First-principles data

formula  symmetry  system  functional  remark  result  measured
NiMo2O7  P21/c  -  r2SCAN+U+rVV10  -  total magnetic moment per atom 0.0 Bohr magnetons per atom  -
Re4OsC  Pmm2  compare: mixture  PBEsol  -  V_PBEsol 12.88 Å^3/atom; E_form at the PBEsol level -0.072 eV atom⁻¹  -
KLiV4O8  C2/m  -  r2SCAN+U  -  calculated electronic band gap 0.4 eV  -
TaMnBaN3  I4mm  -  r²SCAN  -  E_f -1.1 eV atom⁻¹  -
Al5Y3O12  Pm  -  r²SCAN  -  V/N 10 Å^3/atom  Al5Y3O12 (Ia-3d): volume = 10.77 Å³/atom (293 K, diffraction)
TaAlNiO6  Pbcn  -  r2SCAN+U  -  V/N 10 Å^3/atom  -
IrAlSi  Pnma  (100) surface  r²SCAN  perhaps lowered by a distortion  surface energy σ 0.7 J/m²  -
infinite-layer NiLaO2  -  -  r²SCAN  -  shear modulus μ 73 GPa; E 190 GPa  -
Mn2CrCa2P2O2  I4/mmm  -  r²SCAN  -  total magnetic moment per atom 0.0 Bohr magnetons per atom  -
NbInF8  Pbcn  -  r2SCAN+rVV10  -  E_f -3.1 eV atom⁻¹  -
AgAu2BiO  P21/c  -  r2SCAN+rVV10  -  total magnetic moment per atom 0.0 Bohr magnetons per atom  -
HfS2  P63/mmc  -  r2SCAN+rVV10  -  exfoliation energy normalised by in-plane area 18.6 meV/Å^2; monolayer ionization potential 7.22 eV; net sheet magnetisation of a free-standing layer 0 μB per nm²; calculated offset of the lowest direct gap above the band gap E_g in a free-standing single layer 0.29 eV; calculated band gap shift of the free-standing single layer relative to the bulk 0.96 eV  -
SrMo2O7  P1  -  r²SCAN  -  E_f -2.5 eV atom⁻¹  -
Pd5As3  P21/m  -  r2SCAN+rVV10  -  volumetric mass density 9.82 g/cm3; decomposition energy ΔE_d (compound minus competing phases) 41 meV per atom; crystal binding energy relative to isolated atoms 4.27 eV atom⁻¹; density of states at the Fermi level 0.38 per eV per atom  -
Mo2ZrO6  Pnnm  -  r²SCAN  -  E_f -2.6 eV atom⁻¹  -
Mn2V2C  P4/nmm  -  r²SCAN  -  volumetric mass density 6.33 g/cm3; decomposition energy ΔE_d (compound minus competing phases) 43 meV per atom; crystal binding energy relative to isolated atoms 5.01 eV atom⁻¹; density of states at the Fermi level 0.57 per eV per atom  -
Er2TiS5  I4/mmm  -  r2SCAN+rVV10  4f moments left out  total magnetic moment per atom 0.0 Bohr magnetons per atom  -
VLi2O2F  Cmcm  -  r2SCAN+U  -  calculated electronic band gap 0.7 eV  -
GaScTe  P-3m1  -  a learned potential, on a structure that the potential relaxed and DFT didn't  -  volume after relaxation with a machine-learning interatomic potential instead of DFT 24.83 Å^3/atom; ΔE_f with both energy and relaxation from an ML potential instead of DFT -0.794 eV atom⁻¹; ΔE_MLIP vs. competing phases (MLIP-relaxed, not DFT-relaxed) 225 meV per atom  -
CoBaTe3  Pnma  -  r²SCAN  -  total magnetic moment per atom 0.0 Bohr magnetons per atom  -
BiFe3O6  P21/c  -  r2SCAN+U+rVV10  -  total magnetic moment per atom 0.0 Bohr magnetons per atom  -
Na4B2O5  C2/c  -  r²SCAN  -  V/N 11 Å^3/atom  volume = 11.42 Å³/atom (diffraction)
Sc3RhO6  R3  -  r2SCAN+rVV10  -  V/N 11 Å^3/atom  -
InZn3Si  I4mm  -  r²SCAN  -  total magnetic moment per atom 0.0 Bohr magnetons per atom  -